Calculated properties

We ran DFT-PBE on Y3BePS4 (#215) (-3% equibiaxial strain in (001)) and found that its atomic volume is 21.9 A^3/atom.
We ran DFT (r2SCAN) on rock-salt YN (#225) and found that its atomic volume is 14.7 A^3/atom. Experimentally, it has a volume of 14.50 Å³/atom (diffraction).
When HfTiMoN3 (P3m1) is calculated with DFT-PBE, the atomic volume is 10.5 A^3/atom.
We ran DFT-PBE on rock-salt GeSe (#225) and found that its atomic volume is 22.9 A^3/atom. Experiment gives GeSe (Pnma) a volume of 22.57 Å³/atom (diffraction).